Calculated properties

tetragonal LaVO4 [I41/amd]
functional: LDA+U
calculated Eg^dir: 3.269 eV

monoclinic Li5NbO5 [C2/m]
functional: vdW-DF2
volume per atom: 10.2 A^3/atom

orthorhombic Hf2Zr4TiVN4 [Imm2]
functional: MACE-MPA-0 (machine-learned potential)
volume per atom: 14.9 A^3/atom

rhombohedral Li3Ba2SrP3 [R32]
functional: GAM
transverse sound velocity vt of the polycrystalline aggregate: 2.501 km/s
Debye characteristic temperature from elastic data: 282.1 K

AgCuCdGeSe4 [I-4]
functional: DFT-PBEsol
bulk elastic modulus: 61 GPa

TaRh2 [Cmmm], +1.6% biaxial strain in the (001) plane
functional: PET-OMAD-S (machine-learned potential)
lowest Γ-point phonon frequency excluding acoustic modes (imaginary reported as negative): 85.37 cm^-1

Rb2KTlBr4 [P2/m]
functional: DFT-PBEsol
lowest Γ-point phonon frequency excluding acoustic modes (imaginary reported as negative): 29.01 cm^-1
mean electronic dielectric constant ε∞: 3.073
n∞ (orientational average): 1.753

monoclinic HfSSe [C2/m]
functional: r2SCAN+rVV10
formation energy: -1.70 eV per atom

cubic IrNi3 [Pm-3m]
functional: DFT-PBEsol
remark: doubtful
avg. Fermi velocity vF: 2.410 10⁵ m/s

monoclinic ZnAl2Se2S2 [P2]
functional: DFT-PBEsol
Hill shear modulus: 29.11 GPa
Hill-averaged Young's modulus: 73.63 GPa
Γ-point frequency of the computational cell's topmost phonon branch: 447.7 cm^-1
ΔE_mix vs. P-42m ZnAl2Se4 and P-42m ZnAl2S4: 5.210 meV per atom
Hill-averaged Poisson ratio: 0.265
polycrystalline P-wave velocity: 4.943 km/s

cubic MgTi2O4 [Fd-3m], -1% uniaxial strain along [001]
functional: DFT-r2SCAN
lowest Γ-point phonon frequency excluding acoustic modes (imaginary reported as negative): 181.0 cm^-1

orthorhombic Ru2CuPtO8 [Immm], -1.5% biaxial strain in the (100) plane
functional: PET-OMat-S (machine-learned potential)
strain energy: 4.897 meV per atom
average in-plane normal stress (+ tensile, − compressive): -5.001 GPa

monoclinic RbHS (rubidium hydrosulfide) [P2_1/m], on the lattice of CsHS
functional: DFT-r2SCAN
mean nearest-neighbour distance: 1.975 Å
average Rb-site bond length (10 nearest neighbors): 3.566 Å

GaAl3BP5 [R3m]
functional: DFT-PBEsol
formation energy: -0.36 eV per atom

Ca2Y2AgAuTe6 [Amm2], +1% biaxial strain in the (001) plane
functional: DFT-PBEsol
strain energy: 1.282 meV per atom
average in-plane normal stress (+ tensile, − compressive): 0.721 GPa

orthorhombic Zn6SeSTe4 [I222]
functional: DFT-r2SCAN
calculated Eg^dir: 0.971 eV

trigonal Zn4SSe2Te [P3m1]
functional: mBJ
conduction-band effective mass: 0.22 m0

tetragonal YGeTe [P4/nmm]
functional: PET-MAD-S 1.6 (machine-learned potential)
volume per atom: 25.6 A^3/atom

monoclinic Ti2Cu [P2_1/m]
functional: DFT-r2SCAN
density: 5.851 g/cm³
mean nearest-neighbour distance: 2.611 Å
lattice parameter a: 2.841 Å
b-axis length: 4.396 Å
lattice constant c: 7.306 Å
interaxial angle β in the conventional cell: 97.85 degrees

trigonal HfV2S4Se2 [P-3m1]
functional: DFT (LDA)
electronic DOS in a window of about ±0.2 eV centered on the Fermi energy: 0.529 states/eV per atom
DOS spin polarization near EF: 7.15 %
highest spin moment of any atom: 0.574 Bohr magnetons

hexagonal BaSbSi [P-6m2]
functional: SCAN
formation energy: -0.46 eV per atom

trigonal YAlN2 [P3m1]
functional: PET-OMat-S (machine-learned potential)
elastic stiffness coefficient c44: 39.01 GPa
Hill-averaged Poisson ratio: 0.356
polycrystalline P-wave velocity: 6.676 km/s
transverse sound velocity vt of the polycrystalline aggregate: 3.154 km/s
Debye characteristic temperature from elastic data: 433.4 K

rhombohedral Sc2Mn3Ir [R-3m]
functional: DFT-r2SCAN
remark: doubtful: it relaxed to a cell whose proportions differ from the given one's by over 8%
formation energy: -0.39 eV per atom

monoclinic Ba2CaPbTe4 [P2/m]
functional: MVS
remark: doubtful
conduction-band effective mass: 0.41 m0

B-vanadium pentoxide [C2/c], +1.5% shear strain between [001] and [010]
functional: DFT-HSE06
calculated band gap: 2.64 eV
expt.: unstrained V2O5 (orthorhombic Pmmn): optical gap 2.08 eV (powder, 300 K, UV-vis diffuse reflectance)

tetragonal Pd3Cu [P4/mmm]
functional: DFT-PBEsol
calculated band gap: 0.00 eV

tetragonal Rb2Sc2F4Br3Cl [I4mm]
functional: r2SCAN+D3(BJ)
formation energy: -3.15 eV per atom

AlZrSiN [P63mc]
functional: DFT-PBEsol
volume per atom: 13.4 A^3/atom

orthorhombic BaYCuSe3 [Cmcm]
functional: PBEsol0
calculated band gap: 2.36 eV

rhombohedral InGaY2N4 [R3m]
functional: DFT-r2SCAN
density: 5.478 g/cm³
mean nearest-neighbour distance: 2.118 Å
lattice parameter a: 3.550 Å
lattice constant c: 34.87 Å
average Y-site bond length (4 nearest neighbors): 2.234 Å

cubic ZrPdNiAl [F-43m]
functional: mBEEF
formation energy: -0.78 eV per atom

monoclinic Sr4ZnCdBi4 [Cm]
functional: DFT-HSE06
calculated Eg^dir: 0.410 eV